First-principles data

r2SCAN meta-GGA gives tetragonal TiMoN (I4₁md) a basal-plane ρλ of 11.96 10⁻¹⁶ Ω m², a c-axis resistivity scaling figure of merit (ρ0λ) of 17.63 10⁻¹⁶ Ω m², a νH of 0.305, a polycrystalline P-wave velocity of 7.054 km s⁻¹, a transverse elastic wave velocity in the polycrystal of 3.734 km s⁻¹ and a Debye temperature from elastic wave velocities of 543.2 K.
PET-OMAD-S (machine-learned potential) predicts that GaScIn2N4 (R-3m) has a stiffness matrix element C44 of 90.27 GPa, a νH of 0.283, a polycrystalline P-wave velocity of 6.578 km s⁻¹, a transverse elastic wave velocity in the polycrystal of 3.620 km s⁻¹ and a Debye temperature from elastic wave velocities of 533.2 K.
MACE-MPA-0 (machine-learned potential) predicts that trigonal TiMo₂ (P-3m1) has an E_f of -0.14 eV/atom.
DFT (PBEsol) gives trigonal Al₃NP₂ (P3m1) a Voigt–Reuss–Hill shear modulus of 47.44 GPa, an isotropic Young's modulus in the Voigt–Reuss–Hill (VRH) scheme of 123.3 GPa, a stiffness matrix element C11 of 161.9 GPa, a stiffness matrix element C12 of 67.89 GPa, a stiffness matrix element C13 of 59.40 GPa and a stiffness matrix element C33 of 232.7 GPa.
PBE+D3 predicts that MgO has a CBM effective mass of 0.35 mₑ.
PET-OMAD-S (machine-learned potential) gives trigonal Hf₂TiN₃ (P-3m1) an E_f of -1.93 eV/atom.
DFT (PBEsol) gives MgGeO3 (R-3c) a stiffness matrix element C33 of 139.1 GPa, a stiffness matrix element C44 of 46.02 GPa, a νH of 0.279, a polycrystalline P-wave velocity of 6.354 km s⁻¹, a transverse elastic wave velocity in the polycrystal of 3.515 km s⁻¹ and a Debye temperature from elastic wave velocities of 526.9 K. When MgGeO3 (ilmenite structure, R-3) is measured, the longitudinal speed of sound is 7.97 km/s (polycrystal) and the transverse speed of sound is 4.21 km/s (polycrystal).
EAM (force field) gives Pt (ε_biax = +1.2% in the (001) plane) a V/N of 15.2 Å³/atom. As measured, unstrained Pt (Fm-3m) has a volume of 15.09 Å³/atom (diffraction).
PET-OMAD-S (machine-learned potential) gives rock-salt CaSe (Fm-3m) a V/N of 25.3 Å³/atom.
RPBE predicts that tetragonal CdZnS₂ (P-4m2) (ε_biax = +2.4% in the (001) plane) has an energy relative to the unstrained structure of 4.991 meV/atom and an avg. in-plane stress (+ = tension) of 1.413 GPa.
DFT (PBEsol) predicts that cubic Rb₄I₃F (Pm-3m) has a Debye temperature from elastic wave velocities of 123.2 K.
DFT (PBEsol) predicts that MgZn2O3 (I-4m2) (-1% biaxial strain in the (100) plane) has a lowest Γ-point phonon frequency excluding acoustic modes (imaginary reported as negative) of 116.6 cm^-1, a directionally averaged lattice thermal conductivity κL at room temperature of 31.19 W/(m K), a κL perpendicular to c at room temperature of 34.60 W/(m K) and an isotropic average of the lattice thermal conductivity tensor at room temperature in the absence of isotopic disorder of 33.60 W/(m K).